First-principles data

formula, space group, case, theory, result, experiment
Al2Cu, #164, -, DFT (r2SCAN), lattice constant a 2.820 Å; lattice constant c 6.203 Å, -
TiTaVN3, #5, -, DFT (r2SCAN), lattice constant a 5.213 Å; lattice constant b 9.095 Å; lattice constant c 3.011 Å; density 9.168 g/cm³; mean distance to the nearest neighbour 2.103 Å; mean distance from Ta to its 6 nearest neighbours 2.145 Å, -
SiGe, Pmma, -, DFT (PBEsol), lattice constant a 3.926 Å; lattice constant b 3.935 Å; lattice constant c 5.551 Å; density 3.901 g/cm³; mean distance to the nearest neighbour 2.388 Å; shortest distance between two atoms other than H 2.369 Å, -
B20 CoSi, #198, "Bi on the Si site, 1 of 16 replaced", DFT (PBE), lattice constant a 4.492 Å; mean distance from the doped site to its 13 nearest neighbours 2.694 Å; change in volume per atom 4.343 %, -
MnAlO3, #2, -, DFT (PBE), lattice constant a 4.809 Å; lattice constant b 4.945 Å; lattice constant c 5.187 Å, -
Ti4HfCN4, R3m, -, DFT (PBE), lattice constant a 3.072 Å; lattice constant c 37.35 Å, -
NbSTe, #187, "Bi on the S site, 1 of 8 replaced", PBE+D3(BJ), lattice constant a 3.471 Å; lattice constant c 12.92 Å; mean distance from the doped site to its 3 nearest neighbours 2.921 Å; change in volume per atom 4.566 %, -
MgSc2Ga2, P4/mbm, "Pb substituting for Mg, 1 in 6", DFT (PBEsol), lattice constant a 7.205 Å; lattice constant c 3.747 Å; mean distance from the doped site to its 4 nearest neighbours 2.967 Å; change in volume per atom 0.276 %, -
ZnSiN2, #156, -, DFT (PBE), lattice constant a 3.070 Å; lattice constant c 5.266 Å; density 4.692 g/cm³; mean distance to the nearest neighbour 1.791 Å; shortest distance between two atoms 1.658 Å, -
Mg2Zn3O5, Cm, -, DFT (r2SCAN), lattice constant a 10.67 Å; lattice constant b 3.232 Å; lattice constant c 7.891 Å; β of the conventional cell 119.6 °, -
pyrite-type PtP2, Pa-3, -, DFT (PBEsol), lattice constant a 5.702 Å, a = 5.696 Å
FeSi-type PtAl, -, "Ga on the Al site, 12.5% Ga doping", DFT (PBE), lattice constant a 4.923 Å; mean distance from the doped site to its 7 nearest neighbours 2.652 Å; change in volume per atom 0.389 %, -